Computed values

formula & space group & system & theory & result & experimental value \\
\hline
Al2Ti3O5 & No. 15 & - & r²SCAN+U & mean atomic volume 10 Å3/atom & - \\
Li2VO2F & Cmcm & - & r²SCAN+U & modulus of rigidity 89 GPa; Young modulus 208 GPa & - \\
Ca5Nb3O12(001) surface & No. 14 & - & r2SCAN & surface energy per unit area 1.2 J/m^2 & - \\
Sc2Fe3Si3 & No. 129 & - & r2SCAN & site magnetic moment (max.) 2.60 μ_B; volume magnetization μ0M 0.53 T; magnitude of the spin polarization at the Fermi level 13 %; min(E_non-FM) − EFM -5 meV per magnetic atom & - \\
Mn4Al11 & P-1 & (011) surface & r2SCAN & surface energy per unit area 1.5 J/m^2 & - \\
Nb3As4 & Cm & - & r²SCAN+rVV10 & mean atomic volume 18 Å3/atom & - \\
FeScO3 & P63/mmc & - & r²SCAN+U & site magnetic moment (max.) 3.81 μ_B; volume magnetization μ0M 0.00 T; min(E_non-FM) − EFM -217 meV per magnetic atom & FeScO3 (R3c): ordered moment 3.71 μB (for Fe, 5 K, neutron powder diffraction) \\
Ta2Mn3Co & No. 194 & - & r2SCAN & calculated density 11.81 g/cc; decomposition energy (negative if stable) 53 meV per atom; E_coh per atom 5.18 eV/atom; D(EF) 0.73 per eV per atom & - \\